Pd2RhScH2 [C2, No. 5], spin-restricted by r2SCAN => cell volume per atom 11.1 Å3/atom
InAgRb2Br6 [Fm-3m, No. 225] by r²SCAN+rVV10 => formation energy from the elements -1.31 eV atom⁻¹
Zn2Sr [P6/mmm, No. 191] by r2SCAN => cell volume per atom 25.0 Å3/atom [lab value: Zn2Sr (Imma): volume = 24.28 Å³/atom (diffraction)]
GaLi3F6 [C2/m, No. 12] by PBEsol => density 3.33 g/cm³
NiTb2AsP [P63/mmc, No. 194] by r2SCAN => formation energy from the elements -1.51 eV atom⁻¹
LaAuBi2 [P4/nmm] by PBE => net magnetization 0.00 μB per atom
BeNF7 [R3m, No. 160] by optB86b-vdW => net magnetization 0.00 μB per atom
NbLi3O4 [P63mc, No. 186] by r²SCAN+rVV10 => cell volume per atom 10.9 Å3/atom [lab value: NbLi3O4 (C2/m): volume = 9.39 Å³/atom (20 K, diffraction)]
Sn2Au2Ba [P4/nmm, No. 129] by r²SCAN, from the optical spectrum => ωp,intra 4.97 eV
MgS2 [Pa-3, No. 205] by PBEsol => average linear CTE at 300 K from full quasi-harmonic PBEsol calculations 11.9 ppm/°C, fraction of the positive thermal expansion canceled by negative-Grüneisen modes at 300 K (PBEsol) 0.0 %
CdBiO2I [Cmcm, No. 63] by HSE06 => formation energy from the elements -0.98 eV atom⁻¹
orthorhombic PbO by G0W0 from r²SCAN (with r²SCAN's spin-orbit coupling added) => smallest direct bandgap in single-shot GW (G₀W₀) with spin–orbit effects 3.28 eV, calculated difference between the direct and fundamental band gaps (G0W0+SOC) 0.25 eV
alpha-quartz BeF2 [P3121] by r²SCAN+rVV10 => density 2.49 g/cm³, signed distance to the hull of all other phases (positive above) -1910 meV atom⁻¹, E_coh 5.41 eV atom⁻¹ [lab value: BeF2 (amorphous): density = 1.986 g/cm³ (298 K); BeF2 (phase not stated): cohesive energy = 359.4 kcal/mol, or 5.195 eV per atom]
Pb3NiZr5 [P63/mcm, No. 193] by r2SCAN => net magnetization 0.00 μB per atom
PdBa2Te4 [Immm, No. 71] by r²SCAN+rVV10 => net magnetization 0.00 μB per atom
SnZnAg2O4 [Pna21, No. 33] by r²SCAN+rVV10 => formation energy from the elements -1.04 eV atom⁻¹
NbTaS8 [Cc, No. 9] by r2SCAN => net magnetization 0.00 μB per atom
NbBaO3F [Cmc21, No. 36] by PBEsol, harmonic => lowest Γ-point optical phonon frequency (PBEsol, negative if imaginary) 55 cm-1, highest zone-centre vibrational frequency in PBEsol neglecting LO–TO splitting 829 cm-1, min ωph(q) over cell-doubling q (PBEsol, < 0 if imaginary) 32 cm-1, most negative phonon frequency (PBEsol, 0 if no imaginary modes) 0 cm-1, ω_max (PBEsol phonons) 855 cm-1, mean vibrational frequency calculated with the PBEsol functional 306 cm-1
bcc Sb by r²SCAN+rVV10 => formation energy from the elements 0.32 eV atom⁻¹ [lab value: Sb (amorphous, IV, explosive): formation enthalpy = 2.54 kcal/mol, or 0.11 eV/atom (298 K, relative to crystalline Sb III)]
RbClF6 [R-3, No. 148] by HSE06 => calculated smallest valence-to-conduction band separation at the same k-point 4.61 eV
PtNa2Cl4 [P4/m, No. 83] by r2SCAN => density 3.70 g/cm³
TiS [P-6m2, No. 187] by r²SCAN+rVV10 => formation energy from the elements -1.70 eV atom⁻¹ [lab value: TiS (NiAs type, P63/mmc): formation enthalpy = -271.96 kJ/mol (298 K)]
AgPo2 [Pa-3, No. 205] by r2SCAN => formation energy from the elements 0.04 eV atom⁻¹
PbSi2O5 [C2, No. 5] by DD-r²SCANH with spin-orbit coupling => bandgap difference (lowest direct − fundamental, DD-r2SCANH) 0.68 eV